How well do first-principles methods describe ReCr2O6 (P42/mnm)?

### Lattice constant a
| source | value | notes |
|---|---|---|
| PBE+U | 4.606 Å | calculated |
| DFT (r2SCAN) | 4.517 Å | calculated |
| expt. | 4.542 Å | X-ray powder diffraction |

### Volume
| source | value | notes |
|---|---|---|
| PBE+U | 10.8 Å³/atom | calculated |
| DFT (PBEsol) | 10.05 Å³/atom | calculated |
| r2SCANh | 10.17 Å³/atom | calculated |
| DFT (PBE) | 10.29 Å³/atom | calculated |
| SevenNet-0 (machine-learned potential) | 10.85 Å³/atom | calculated |
| r2SCAN+rVV10 | 10.14 Å³/atom | calculated |
| CHGNet 0.3.0 (machine-learned potential) | 10.83 Å³/atom | calculated |
| r2SCAN+U | 10.27 Å³/atom | calculated |
| DFT (r2SCAN) | 10.21 Å³/atom | calculated |
| expt. | 10.22 Å³/atom | diffraction |

### Lattice constant c
| source | value | notes |
|---|---|---|
| DFT (r2SCAN) | 9.012 Å | calculated |
| PBE+U | 9.165 Å | calculated |
| expt. | 8.917 Å | diffraction |
| expt. | 8.893 Å | powder diffraction |